DFT results

Within r2SCAN, monoclinic Ca₃SrGe₄ in Cm, No. 8 (ε_[100] = +2%, uniaxial) is found to have an atomic volume of 26.0 Å^3/atom.
Ga3SiCN3 in Pm was studied in r2SCAN, where its atomic volume equals 11.1 Å^3/atom.
Within MS-PBEl, CaWF6 in Fm-3m is found to have an atomic volume of 19.4 Å^3/atom.
rhombohedral MnCaF₆ in R3̄, No. 148 (under biaxial strain of +0.5% in the (0001) plane) was studied in HISS, where its atomic volume equals 15.9 Å^3/atom.
Within r2SCAN, ZrTiGe2O8 in Immm is found to have an atomic volume of 10.5 Å^3/atom.
CsK3Au2Bi2 in Pm was studied in HSE06, where its atomic volume equals 38.6 Å^3/atom.
Zr2GeSiO8 in I-4 was studied in r2SCAN+rVV10, where its atomic volume equals 10.1 Å^3/atom.
As measured, ZnSe (F-43m) has a volume of 22.55 Å³/atom (diffraction). zinc-blende ZnSe was studied in SCAN, where its atomic volume equals 22.4 Å^3/atom.
LaHBrI in R3m was studied in HSE06+D3, where its atomic volume equals 28.3 Å^3/atom.
Within MS0, CaAuZn2 in R3m is found to have an atomic volume of 21.2 Å^3/atom.
PdPt2As2 in R-3m was studied in PBEsol, where its atomic volume equals 17.1 Å^3/atom.
Within PBEsol, trigonal SrSbAsO₆ in P312, No. 149 is found to have an atomic volume of 13.5 Å^3/atom.
Within LDA, In5N2P2As in Imm2 is found to have an atomic volume of 21.0 Å^3/atom.
tetragonal Mo₃VTa₂ in P4/mmm, No. 123 was studied in r2SCAN, where its atomic volume equals 15.9 Å^3/atom.
Within HSE06, tetragonal LaY₂Mg₃ in P4/mmm, No. 123 is found to have an atomic volume of 29.1 Å^3/atom.
Measurements on HgTe (F-43m) find a volume of 33.85 Å³/atom (diffraction). cubic HgTe in F4̄3m, No. 216 was studied in AM05, where its atomic volume equals 35.0 Å^3/atom.
K4Li4SeSTe2 in I4mm was studied in HSE06, where its atomic volume equals 26.5 Å^3/atom.
Cu2ZnPbSe4 in I-42m was studied in MACE-MPA-0 (machine-learned potential), where its atomic volume equals 24.7 Å^3/atom.
Within SevenNet-0 (machine-learned potential), wurtzite SiGe in P6₃mc, No. 186 (at 3 GPa) is found to have an atomic volume of 21.3 Å^3/atom.
monoclinic In₂SbGaAlAs₅ in Cm, No. 8 (ε_[001] = +4.5%, uniaxial) was studied in r2SCAN, where its atomic volume equals 27.1 Å^3/atom.
monoclinic SnHfSr₂O₆ in C2/m, No. 12 was studied in MACE-MPA-0 (machine-learned potential), where its atomic volume equals 13.8 Å^3/atom.
Within PET-OMAD-S (machine-learned potential), ZrTi4MoN6 in P3m1 is found to have an atomic volume of 9.8 Å^3/atom.
Within EAM (force field), orthorhombic AgCo₂Ti₂ in Immm, No. 71 (remark: doubtful: it relaxed to a cell whose proportions differ from the given one's by over 8%) is found to have an atomic volume of 15.6 Å^3/atom.
tetragonal V₂TaHfGe₂ in P4mm, No. 99 was studied in r2SCAN, where its atomic volume equals 15.7 Å^3/atom.